Computed values

Compound  Symmetry  System  Functional  Remark  Result  experimental value
SnZn₄Te₅  Imm2  -  hybrid DFT (HSE06)  -  density 5.318 g/cm³; mean distance to the nearest neighbour 2.699 Å; lattice constant a 4.365 Å; lattice constant b 23.38 Å; lattice constant c 6.232 Å; mean distance from the Te site to its first shell of neighbours 2.713 Å  -
Hf₄Zr  I4/m  -  hybrid DFT (HSE06)  without LO-TO splitting  highest zone-center phonon frequency 150 cm-1  -
Fr₂KScBr₂Cl₄  I4/mmm  -  hybrid DFT (HSE06)  -  calculated band gap 5.18 eV  -
2H-cuprous aluminate  -  -  DFT (r2SCAN)  -  lattice constant a 2.843 Å; lattice constant c 11.32 Å; density 5.138 g/cm³; mean distance to the nearest neighbour 1.875 Å; shortest distance from Al to its first shell of neighbours 1.903 Å; longest distance from Al to its first shell of neighbours 1.903 Å  a = 2.858, c = 11.293 Å (diffraction); CuAlO2 (delafossite, R-3m): density = 5.06 g/cm³
MgCu₄Al  F-43m  lattice fixed to that of MgCu₄In  hybrid DFT (HSE06)  without LO-TO splitting  highest zone-center phonon frequency 288 cm-1  -
Cs3Bi3Te2SSe3  Cm  -  HISS  -  lowest optical phonon at the zone centre (negative if imaginary) 21.74 cm⁻¹  -
MgGa2SiN4  I-42m  -  DFT (r2SCAN)  -  lattice constant a 4.538 Å; lattice constant c 8.505 Å; density 4.700 g/cm³; mean distance to the nearest neighbour 1.841 Å  -
Cs₂RbSbF₆  R3  -  DFT-PBEsol  -  bulk modulus 22 GPa  -